Au2HfAl (Fm-3m)
functional: r2SCAN0
volume per atom: 17.6 Å^3/atom

BaGa2Si2O8 (C2/c)
functional: r2SCAN+D4
volume per atom: 14.6 Å^3/atom
observed: volume 14.66 Å³/atom (diffraction)

rhombohedral RbBO$_{2}$ (rubidium metaborate) (R-3c, rhombohedral)
functional: PET-OMATPES (a learned potential that was trained on r2SCAN), at its own relaxed structure and not DFT's
volume per atom: 16.1 Å^3/atom
observed: volume 16.12 Å³/atom (293 K, diffraction)

tetragonal BaTiO3 (P4mm)
functional: revTPSS
volume per atom: 12.9 Å^3/atom
observed: volume 12.86 Å³/atom (diffraction)

defect chalcopyrite mercury gallium sulfide
functional: revPBE+D3
volume per atom: 21.9 Å^3/atom
observed: volume 22.21 Å³/atom (diffraction)

CsYHgSe3 (Cmcm)
functional: r2SCANh
volume per atom: 31.9 Å^3/atom
observed: volume 30.65 Å³/atom (153 K, diffraction)

bismuth zinc oxyborate (Bi2ZnB2O7) (Pba2)
functional: DFT-r2SCAN
volume per atom: 12.2 Å^3/atom
observed: volume 12.13 Å³/atom (293 K, diffraction)

rhombohedral CdCl$_{2}$ (cadmium(II) chloride) (R-3m, rhombohedral)
functional: DFT-r2SCAN
volume per atom: 26.1 Å^3/atom
observed: volume 24.94 Å³/atom (diffraction)